defect chalcopyrite Ga₂ZnSe₄; vdW-DF3-opt2; formation enthalpy -0.62 eV atom⁻¹
rock-salt TaC (space group Fm-3m, cubic); r²SCAN0; formation enthalpy -0.75 eV atom⁻¹; vs experiment: formation enthalpy -34 kcal/mol (cubic face-centered)
α-MoSi2 (space group I4/mmm); optB88-vdW; formation enthalpy -0.34 eV atom⁻¹; vs experiment: formation enthalpy -131 kJ/mol (298 K, thermochemical tables)
tetragonal RhTi; PBE+D3; formation enthalpy -0.76 eV atom⁻¹; vs experiment: RhTi (phase not stated): formation enthalpy -143 kJ/mol, or -0.741 eV/atom (calorimetry at 1400 K, high-temperature mixing calorimetry)
W₂Na₂O₇ (space group Cmce, orthorhombic); r²SCANh; formation enthalpy -2.31 eV atom⁻¹; vs experiment: formation enthalpy -2.266 eV/atom (298 K)
Heusler AlVMn₂; PBEsol; formation enthalpy -0.28 eV atom⁻¹
Laves phase Bi₂Cs (space group Fd-3m, cubic); rVV10; formation enthalpy -0.40 eV atom⁻¹
V₂Ni₃O₈ (space group Cmce, orthorhombic); PBE+U; formation enthalpy -1.88 eV atom⁻¹
B1 NbC; optB88-vdW; formation enthalpy -0.61 eV atom⁻¹; vs experiment: formation enthalpy -138.1 kJ/mol, or -0.7157 eV/atom (cubic, 298 K)
pyrochlore Y2Ti2O7 (space group Fd-3m); PBE; formation enthalpy -3.33 eV atom⁻¹; vs experiment: formation enthalpy -3874 kJ/mol (298 K)
WAg₂O₄ (space group Pnn2, orthorhombic); r²SCAN+rVV10; formation enthalpy -1.43 eV atom⁻¹; vs experiment: WAg2O4 (phase not stated): formation enthalpy -221.2 kcal/mol (298 K)
Ni2NbSn (space group Fm-3m); r²SCAN+D3; formation enthalpy -0.23 eV atom⁻¹
FeB-type LaSi; BEEF-vdW; formation enthalpy -0.72 eV atom⁻¹; vs experiment: formation enthalpy -130 kJ/mol (298 K)
HgCl (space group I4/mmm); r2SCAN; formation enthalpy -0.71 eV atom⁻¹; vs experiment: formation enthalpy -265.4 kJ/mol for Hg2Cl2, or -0.6877 eV/atom (298 K)
orthorhombic OsB₂ (space group Pmmn, orthorhombic); r²SCAN+rVV10, corrected for spin-orbit coupling; formation enthalpy -0.21 eV atom⁻¹
beta-CdTeO₃; rVV10; formation enthalpy -1.24 eV atom⁻¹; vs experiment: CdTeO3 (phase not stated): formation enthalpy -645.6 kJ/mol (crystalline)